DFT results

Compound & Symmetry & Functional & Volume [Å³ per atom] & measured \\
\hline
Sc6Ru5Al & Immm & r²SCAN & 16.7 & - \\
Bi2Cu2InO4Te2 & I4/mmm, tetragonal & r²SCAN+rVV10 & 17.6 & - \\
Sr2PdAu3Ga4 & P-4m2, tetragonal & r²SCAN & 21.0 & - \\
pyrochlore lanthanum dititanate & Fd-3m, cubic & r²SCAN & 12.9 & La2Ti2O7 (P21): volume = 12.65 Å³/atom (diffraction) \\